Calculated properties

Rb$_2$Co$_2$NiS$_4$ in Fmmm, (110) surface, 7.3 Å film; HSE12s; largest spin moment on one atom: 2.175 μB
Co$_3$CuAl$_4$ in P4/mmm, (110) surface, 10.0 Å film; DFT-PBEsol; surface energy: 2.15 J/m2
V$_3$Cr$_6$Mo$_3$Ge$_4$ in P1; DFT-r2SCAN; density of states within about 0.4 eV of the Fermi level: 0.600 states/eV per atom; energy of mixing from Cr3Mo3Ge2 and V3Cr3Ge2 in the R32 structure: -3.208 meV/atom
YbCuSb$_2$, film with its surfaces parallel to the (100) planes, about 13 Å thick, with Y for the outermost Yb; DFT-HSE06; work function: 4.13 eV
CaPo in Fm-3m; DD-r2SCANH; calculated band gap: 2.45 eV
Y$_2$Fe$_3$Al in P6$_3$/mmc, (10-10) surface, 13.4 Å film; DFT-PBEsol; net moment: 0.76 μB/atom
Nb$_4$RuRhAl$_6$ in P-3m1; DFT-PBEsol; shear modulus (Hill average): 98.93 GPa; Young's modulus (Hill average): 250.0 GPa; highest zone-centre vibration of the computed cell: 521.7 cm⁻¹; energy of mixing from Nb2RhAl3 and Nb2RuAl3 in the P63/mmc structure: -3.371 meV/atom; Poisson's ratio (Hill average): 0.264; longitudinal speed of sound in a polycrystal: 6.781 km/s
Al2 Ga1 In1 N1 P3 in Cm; DFT-HSE06; calculated band gap: 0.20 eV
InAlSbAs in P3m1, (11-20) surface, 13.0 Å film; HISS; calculated band gap: 1.65 eV
β-V$_2$O$_5$, vanadium-site Se (4-fold site), 1 in 8; r2SCAN+D3(BJ); lattice constant a: 6.291 Å; lattice constant b: 3.544 Å; mean distance from the doped site to its 4 nearest neighbours: 1.774 Å; change in volume per atom: 1.789 %
Y$_5$Ag$_2$In in I4/mcm, neutral vacant Y site (14-fold site), 32-atom cell, from the pure elements; BEEF-vdW (remark: doubtful: it includes the strain energy of another functional's geometry); defect formation energy: 1.39 eV
La6C2N in C2/m, (010) surface, 5.5 Å film; DFT-PBEsol; density of states within about 0.2 eV of the Fermi level: 1.177 states/eV per atom
La$_2$LuScO$_6$ in P3m1, (11-20) surface, 5.6 Å film; r2SCAN+rVV10; ionization energy: 4.11 eV
rutile NiF$_2$ in P4$_2$/mnm, Ni-site Sb, 1 in 8; DFT-PBEsol (remark: doubtful: the moment doesn't fit the electron count, so bands are partly filled on this k-mesh); net spin moment of the cell: 1.684 μB; largest spin moment on one atom: 1.549 μB
Ti$_6$CSb$_2$ in Fm-3m, (111) surface, 19.1 Å film; SOGGA; work function: 4.00 eV
MnTe$_2$ in Cmcm, neutral Te self-interstitial, 24-atom cell; HISS; net spin moment of the cell: 0.615 μB; largest spin moment on one atom: 4.371 μB
ScVO4 in C2/c, Ir substituting for V, 1 in 4; DD-r2SCANH; calculated widest gap near the Fermi level: 1.897 eV; calculated gap between filled and empty levels: 1.897 eV; net spin moment of the cell: 2 μB; largest spin moment on one atom: 1.174 μB; vs observed: undoped ScVO4 (I41/amd): optical gap 3.49 eV (77 K, lowest band of the luminescence excitation spectrum)
BaThP$_2$O$_8$ in C2/c, P-site Ge, 1 in 8; r2SCAN+D3(BJ)-ATM; net spin moment of the cell: 1 μB; largest spin moment on one atom: 0.595 μB
NaBa$_3$TaO$_6$ in R-3c, Ta-site Zr, 1 in 4; DFT-r2SCAN; calculated widest gap near the Fermi level: 3.964 eV; calculated gap between filled and empty levels: 0.000 eV
SnGe$_2$Si$_7$ in Imm2, neutral vacant Ge site (next to 2 Si and 2 Sn), 50-atom cell, from the pure elements; PET-OMAD-S (machine-learned potential); defect formation energy: 1.51 eV
LiBaAlF$_6$ in P312, neutral vacant F site, 27-atom cell; TASK; net spin moment of the cell: 0.998 μB; largest spin moment on one atom: 0.099 μB
BeHgZnTe$_3$ in Imm2, (010) surface, 8.5 Å film; MS1; electron affinity: 3.63 eV
ZrRuAl in P31m, Cd substituting for Al, 1 in 9; r2SCAN+SOC; density of states within about 0.4 eV of the Fermi level: 0.664 states/eV per atom
ScTi$_4$Ir$_5$ in P4/mmm, (110) surface, 4.2 Å film; SevenNet-l3i5 (machine-learned potential); surface energy: 1.73 J/m2